DFT results

ScLaSi2 (space group Amm2) / DFT (PBEsol) / formation energy per atom -0.7 eV atom⁻¹
AsTe$_{2}$Tl (space group R3m) / WC / volume per atom 29 A^3/atom
Sb2InGaS6 (space group R3) / DD-r2SCANH / calculated band gap 1.6 eV
TaWMo4 (space group P-3m1) / r2SCAN meta-GGA / crystal density 12.94 g/cm3 / mean nearest-neighbor separation 2.743 Å / lattice parameter a 4.489 Å / c-axis lattice parameter 5.506 Å / mean bond length between the W site and its 8 nearest neighbours 2.753 Å
Al$_{2}$BN$_{3}$ (space group Cc), (100) plane strained biaxially by +2%, remaining dimensions unchanged / r2SCAN meta-GGA (remark: without LO-TO splitting) / top zone-centre optical mode 837 cm-1
HfNbTe$_{6}$Zr (space group P3m1) / rVV10 / C$_{33}$ 44.44 GPa / C$_{44}$ 16.65 GPa / VRH Poisson's ratio 0.231
zinc-blende AlN, +1.2% shear, axes [001] and [110] / HSE06 hybrid DFT / mean nearest-neighbor separation 1.885 Å / min. N–1NN distance 1.885 Å / longest N–X distance (X = first-shell neighbor) 1.895 Å
wurtzite OZn / mTASK / calculated band gap 2.1 eV; vs lab value: band gap 3.37 eV (powder, 10 K, photoluminescence)